Simulation summary

At the PET-OMAD-S (machine-learned potential) level, NaSr₂LaS₄ (space group P2/m) shows a formation energy of -2.0 eV/atom.

At the vdW-DF2 level, SrPdH₄ (space group Immm) shows a V/N of 13 Å³/atom.

At the optB86b-vdW level, IrRh₂Al₃ (space group Cmmm) shows a V/N of 13 Å³/atom.

At the r2SCAN level, PtPdPb₄ (space group P4/mmm) shows a V/N of 26 Å³/atom.

According to SOGGA, TiReSeTe3 (space group P3m1) has a mean density of states in a window of roughly ±0.2 eV centred on EF of 0.635 states/eV per atom.

At the PET-OMat-S (machine-learned potential) level, NbMo₆ (space group R3̄m) shows a V/N of 16 Å³/atom.

At the r2SCAN+D3(BJ)-ATM level, SrLaAg₂Ga₂ (space group P3̄m1) (+2.4% strain along the [112̄0] axis, no transverse cell relaxation) shows a mean density of states in a window of roughly ±0.2 eV centred on EF of 0.834 states/eV per atom, a strain energy Es of 3.527 meV per atom and an applied uniaxial stress (σ > 0 for tension) of 1.982 GPa.

At the DD-RSH-CAM+SOC level, β-Lu₂Si₂O₇ ((100) plane strained biaxially by +3%) shows a calculated minimum direct band gap of 8.583 eV. In experiments on unstrained Lu2Si2O7 (C2/m), the optical gap is 7.15 eV (10 K, exciton peak in synchrotron VUV luminescence excitation).